{"formula": "Co2Hf3Sn4", "sg": "Cm", "xc": "GGA-PBE", "magnetic moment per atom [μ_B/atom]": 0.00}
{"formula": "CoMnP", "sg": "P-62m, No. 189", "case": "+0.75% uniaxial strain along [1-100]", "xc": "GGA-PBEsol", "magnetic moment per atom [μ_B/atom]": 0.98, "observed": "unstrained CoMnP (Pnma): net moment = 1.01 μB/atom (from the magnetisation)"}
{"formula": "Mn2CuCoGe2", "sg": "P-6m2", "xc": "PW91", "magnetic moment per atom [μ_B/atom]": 0.99}
{"formula": "TiCr3O6", "sg": "R3", "xc": "GGA-PBEsol", "magnetic moment per atom [μ_B/atom]": 0.20}